DFT-PBEsol gives Nb2AsP in #44 a V/N of 16.4 A^3/atom.
DFT-PBE gives zinc-blende ZnS(110) (3.8 Å film) an electron affinity of 3.19 eV. Experimentally, it has an electron affinity of 3.8 eV ((110) face, photoemission ionisation energy minus band gap).
DFT-PBE gives a neutral P vacancy in SrIn2P2 in P63/mmc (30-atom cell, from the pure elements) a formation enthalpy of 2.22 eV.
DFT-PBEsol predicts that Ga3YO6 in #146 has a total (electronic + ionic) dielectric constant of 16.5.
DFT (r2SCAN) gives a neutral In vacancy (site 2 of 4) in AlGa3In4N8 in #156 (48-atom cell, from the pure elements) a formation enthalpy of 6.29 eV.
DFT (LDA) predicts that SiSn(11-20) in #156 (4.3 Å film, hydrogen-capped) (remark: doubtful: it includes the strain energy of another functional's geometry) has a surface energy referenced to the bulk and molecular H2 of 0.019 J m-2.
PET-OMat-S (machine-learned potential) gives CuMgCaS3 in #189 a V/N of 21.0 A^3/atom.
DFT-PBE predicts that rock-salt NbC(001) (9.0 Å film) has a vacuum work function of 3.57 eV. As measured, NbC (Fm-3m) has a work function of 3.8 eV.